formula, space group, case, lab value, method, remark, result
HfKCs2OF5, I4mm, -, -, DFT-LDA, doubtful, harmonic mean of the directional hole effective masses 3.867 m_e
Zn6Mg2SeSTe6, Cm, -, -, HSE06 hybrid DFT, -, Mg-site bond length averaged over the 4 nearest neighbours 2.630 Å
HgRbNO3Cl2, P6_3/mmc, keeping the CsHgNO3Cl2 lattice, -, SG4, doubtful: it relaxed to a cell whose proportions differ from the given one's by over 8%, effective mass of electrons 1.03 m_e
Al3Ga3In2As8, P3m1, "ordered, space group P3m1, 20% unlike pairs", -, HSE06 hybrid DFT, -, calculated Eg (direct) 1.149 eV
tristrontium tungstate, Fm-3m, -, -, PET-MAD-S 1.6 (machine-learned potential), without LO-TO splitting, highest optical phonon frequency at Γ 885 cm^-1
Fe2MnSi, P4_2/mmc, -, Fe2MnSi (Fm-3m): volume = 10.92 Å³/atom (diffraction), r2SCAN meta-GGA, -, V/N 10.8 Å3/atom
Au3Mn2, I4/mmm, +3% isotropic strain within the (001) plane, -, rSCAN, -, V/N 17.1 Å3/atom
parkerite-type Bi2Pd3Se2, -, uniaxial [001] strain of -0.75%, "unstrained Bi2Pd3Se2 (C2/m): band gap = 0 eV (a metal, no gap)", DFT (PBEsol), -, calculated energy gap 0.00 eV
ZnCa, Pnma, -, -, MACE-MPA-0 (machine-learned potential), -, G_VRH 14.36 GPa; E_Hill 37.67 GPa; Poisson's ratio (Voigt–Reuss–Hill average) 0.311; aggregate compressional wave velocity VP 3.982 km s⁻¹; polycrystalline transverse sound velocity 2.084 km s⁻¹; Debye temperature (elastic) 232.9 K
PtS2Cl6, P-1, at 1 GPa, -, r2SCAN+rVV10, doubtful, harmonic mean of the directional hole effective masses 2.325 m_e
C5H5N3O, P-1, P = 8 GPa, -, rVV10, -, frequency of the lowest Γ-point optical mode (negative values denote imaginary frequencies) 70.86 cm^-1
LiFeO2, I41/amd, spins up-up-down-down, "LiFeO2 (tetragonal, I41/amd): ordered moment = 4.5 μB (for Fe, 77 K)", DFT-LDA, -, mean density of states in a window of roughly ±0.4 eV centred on EF 0.718 states/eV per atom; maximum local spin moment 2.325 μB; total energy with respect to the ferromagnetically initialised state 24.75 meV per Fe atom
Mg2SrAs2O8, P-3, -, -, MACE-MPA-0 (machine-learned potential), -, V/N 16.3 Å3/atom
GaInK2Sb2, Cm, -, -, LAK, -, ΔHf -0.46 eV atom⁻¹
MoSi2-type AlCr2, -, -, -, HSE06 hybrid DFT, -, mean density of states in a window of roughly ±0.2 eV centred on EF 0.456 states/eV per atom; mean carrier speed at the Fermi energy 5.013 10⁵ m/s
CoPt6In, P4/mmm, +1% biaxial strain in the (001) plane, -, r2SCAN meta-GGA, not the ground state, mean density of states in a window of roughly ±0.2 eV centred on EF 0.787 states/eV per atom; DOS spin polarization near EF 5.34 %; maximum local spin moment 2.357 μB; strain energy per atom 2.279 meV atom⁻¹; average in-plane stress (tensile positive) 2.325 GPa
Ag6Si, P4/mmm, -, -, HSE06 hybrid DFT, -, mean density of states in a window of roughly ±0.2 eV centred on EF 0.265 states/eV per atom
Ni4AgCo3, P4/mmm, -, -, PBEsol+DMFT, -, calculated energy gap 0.00 eV
AlInPAs, P3m1, -, -, HSE06 hybrid DFT, -, calculated energy gap 1.93 eV
Hf2ZrSiC4, R3m, -, -, HSE06 hybrid DFT, -, mean density of states in a window of roughly ±0.2 eV centred on EF 0.096 states/eV per atom
Sc2AsS, R-3m, -, -, MACE-MPA-0 (machine-learned potential), -, frequency of the lowest Γ-point optical mode (negative values denote imaginary frequencies) 153.6 cm^-1
CrFe5Al4, P4/mmm, +2.25% uniaxial strain along [001], -, DFT (PBEsol), -, maximum local spin moment 0.708 μB; strain energy per atom 3.482 meV atom⁻¹; applied uniaxial stress (σ > 0 for tension) 4.357 GPa
lutetium oxide, Cmcm, -3% isotropic strain within the (010) plane, -, r2SCAN meta-GGA, -, longest Lu–neighbour distance in the first coordination sphere 2.608 Å; strain component in the direction normal to (010) 2.162 %
ScCaRaSbO6, F-43m, -, -, LAK, doubtful, effective mass of electrons 0.58 m_e